{"formula": "RbKAg2Te2", "sg": "P-3m1", "case": "Mn substituting for Ag, 1 in 8", "xc": "MACE-MPA-0 (machine-learned potential)", "energy of substitution [eV]": 0.86}
{"formula": "BaPt2GeBi", "sg": "P21/m", "xc": "MS-PBEl", "remark": "doubtful: it includes the strain energy of another functional's geometry", "heat of formation [eV/atom]": -0.71}
{"formula": "Ga8P3As5", "sg": "Cm", "case": "neutral As vacancy (site 5 of 5), 32-atom cell, from the pure elements", "xc": "PBEsol+D3(BJ)", "remark": "doubtful: it includes the strain energy of another functional's geometry", "E_f [eV]": 3.10}
{"formula": "ScSeCl", "sg": "Pmmn", "case": "sheet, 3 layers", "xc": "HISS", "ionization potential [eV]": 6.95}
{"formula": "intermetallic Rh3Ni4", "case": "(001)-oriented film, ~12 Å slab cut parallel to the {100} planes of the cubic parent structure", "xc": "PBEsol+SOC", "magnetic moment per atom [μB per atom]": 0.66}
{"formula": "CsCuCoS2 (cesium copper cobalt sulfide)", "sg": "I-4m2", "xc": "GGA-PBEsol", "average volume per atom [A^3/atom]": 20.3}
{"formula": "SrLa2", "sg": "P-3m1", "xc": "r²SCAN+D4", "heat of formation [eV/atom]": 0.10}
{"formula": "ZrTiO4 (zirconium titanium oxide)", "sg": "Pmma", "observed": "ZrTiO4 (alloy, Pbcn): band gap = 3.65 eV (diffuse reflectance at room temperature)", "xc": "HSE06 hybrid DFT", "calculated electronic band gap [eV]": 3.42}
{"formula": "AuInTe2 (gold indium telluride)", "sg": "Pccm", "case": "two-dimensional crystal, 1-layer slab", "xc": "r²SCAN+rVV10", "EA [eV]": 3.84}
{"formula": "Ga3SiCN3", "sg": "Pm", "case": "neutral Si_i, pure-element reservoirs, 32-atom supercell", "xc": "HSE06 hybrid DFT", "E_f [eV]": 8.79}
{"formula": "beta-HCoO2", "case": "(10-10) face, t_film = 5.8 Å", "xc": "r2SCAN meta-GGA", "workfunction [eV]": 5.91}
{"formula": "intermetallic Ba2Zn", "case": "(110)-oriented film, ~12 Å thick", "xc": "DFT-LDA", "workfunction [eV]": 2.67}
{"formula": "CuAgGaAlTe4", "sg": "C2", "xc": "GGA-PBEsol", "average volume per atom [A^3/atom]": 28.3}
{"formula": "PtSbAs", "sg": "P21/c", "case": "(001) face, t_film = 6.3 Å", "xc": "r2SCAN meta-GGA", "E_surf [J m-2]": 0.82}
{"formula": "NbMoS3Se", "sg": "P1", "case": "Cl_Se, substitution level 1/6", "xc": "rVV10", "energy of substitution [eV]": -1.22}
{"formula": "Sc5ZrSb6 (scandium zirconium antimonide)", "sg": "C2/m", "case": "neutral v_Sc (site 3 of 3), pure-element reservoirs, 48-atom supercell", "xc": "GGA-PBEsol", "E_f [eV]": 3.08}